compound & space group & case & theory & remark & result & measured \\
\hline
NiWS$_4$ (nickel tungsten sulfide) & P2/c, #13 & - & HSE06 hybrid DFT & doubtful: a missing or small moment may come from starting with too little spin, or none & average DOS within approximately ±0.4 eV of the Fermi level 0.404 states/eV per atom & - \\
intermetallic Cu$_5$Sn$_2$ & P4/mmm, #123 & - & r2SCAN meta-GGA & - & mass per unit volume 8.484 g/cm3; avg. NN distance r$_{NN}$ 2.674 angstrom; unit-cell edge length a 3.786 angstrom; unit-cell edge length c 7.580 angstrom; mean first-shell distance at the Cu site 2.680 angstrom & - \\
Cs$_4$Sr$_4$AsPBi$_2$ & I4mm, #107 & - & r²SCAN+D3(BJ)+SOC & - & effective mass of electrons 0.22 m_e & - \\
Bi$_2$Se$_2$BrCl & Pm, #6 & - & r²SCAN+D3(BJ) & - & average volume per atom 31 Å³ per atom & - \\
NaBeAs (sodium beryllium arsenide) & P4/nmm, #129 & - & r2SCAN meta-GGA & - & ΔE$_f$ -0.5 eV atom⁻¹ & - \\
Sr$_3$InO (strontium indium oxide) & Pm-3m, #221 & - & r2SCAN meta-GGA & - & electron-phonon resistivity at 300 K 66 micro-ohm cm & - \\
Si$_2$TeS$_3$ & C2, #5 & - & DFT (PBEsol) & - & effective mass of electrons 0.47 m_e & - \\
Ba$_3$STe$_2$ & P-3m1, #164 & - & PET-OMat-S (machine-learned potential) & - & average volume per atom 41 Å³ per atom & - \\
TiSiC$_2$ & P6$_3$mc, #186 & - & PET-OMAD-S (machine-learned potential) & - & average volume per atom 12 Å³ per atom & - \\
intermetallic Sr$_2$Au & Cmce, #64 & on the lattice of Ba2Au & r2SCAN meta-GGA & - & avg. NN distance r$_{NN}$ 3.173 angstrom; average distance from the Sr site to its 3 nearest neighbors 3.193 angstrom & - \\
tricopper silicide & I4/mmm, #139 & - & MACE-MPA-0 (machine-learned potential) & - & average volume per atom 12 Å³ per atom & - \\
intermetallic W$_2$TaMo$_3$ & Cmm2, #35 & on the lattice of Ti2TaMo3 & r2SCAN meta-GGA & - & theoretical electronic band gap 0.0 eV & - \\
Ac$_2$AlInTe$_4$ (actinium aluminum indium telluride) & Pm, #6 & - & r2SCAN meta-GGA & - & mean shortest distance from Al to any other atom 2.706 angstrom; mean shortest distance from In to any other atom 2.867 angstrom & - \\
intermetallic Mg$_2$PtAg & P4/mmm, #123 & - & DFT (PBEsol) & - & single-crystal elastic constant C33 110.6 GPa; single-crystal elastic constant C44 65.82 GPa; polarization-averaged intraband plasma energy 6.985 eV; unscreened plasma energy in the basal plane 7.445 eV; c-axis Drude plasma frequency 5.959 eV; ⟨ρλ⟩ (orientational average) 9.707 10⁻¹⁶ Ω m² & - \\
KB$_3$S$_5$ & P1, #1 & -1.2% uniaxial strain along [010] & r2SCAN meta-GGA & - & E$_{strain}$ 1.702 meV/atom; uniaxial normal stress (compression negative) -1.730 GPa & - \\
Y3Ga2InN6 & C2/m & - & HSE06 hybrid DFT & - & average volume per atom 13 Å³ per atom & - \\
antimony trifluoride & Ama2, #40 & - & rVV10 & - & average volume per atom 16 Å³ per atom & volume = 16.76 Å³/atom (diffraction) \\
Ca$_4$SeTe$_3$ & Cmmm, #65 & - & GAM & - & ΔE$_f$ -1.3 eV atom⁻¹ & - \\
intermetallic TiNbZn$_2$ & P4/mmm, #123 & +2% uniaxial strain along [100], other dimensions held & HSE06 hybrid DFT & without LO-TO splitting & maximum zone-center phonon frequency (no LO-TO splitting) 280 cm⁻¹ & - \\
Ni2CrS4 & I-42m & - & HSE06 hybrid DFT & - & theoretical electronic band gap 0.0 eV & - \\
Be$_2$Zn$_3$CdS$_4$Te$_2$ & P1, #1 & - & r2SCAN meta-GGA & - & one-third of the trace of the high-frequency dielectric tensor 6.180; directionally averaged long-wavelength refractive index 2.486 & - \\
TaWS$_2$Se$_2$ & P3m1, #156 & +2% biaxial strain in the (0001) plane & HLE17 & - & theoretical electronic band gap 0.0 eV & - \\
stannite-type Cu$_2$HgGeS$_4$ & - & -2.25% uniaxial strain along [110] & PBEsol+D3(BJ) & doubtful: the gap is so narrow that the bands may be crossed or inverted & theoretical electronic band gap 0.1 eV & unstrained Cu2HgGeS4 (high-temperature orthorhombic, Pmn21): band gap = 1.6 eV \\
rock-salt BaO & Fm-3m & at 4 GPa & HSEsol & - & theoretical electronic band gap 3.1 eV & BaO (Fm-3m) at ambient pressure: band gap = 4.2 eV (single crystal) \\